{"compound": "3C-carborundum", "experiment": "volume 10.35 Å³/atom (diffraction)", "method": "RPBE", "volume [Å³/atom]": 10.7}
{"compound": "zirconium oxide (ZrO₂)", "space_group": "#137", "system": "-3% uniaxial strain parallel to [001]", "method": "PET-OMat-S (machine-learned potential)", "softest optical mode frequency at q = 0 (negative if unstable) [cm⁻¹]": 106.4}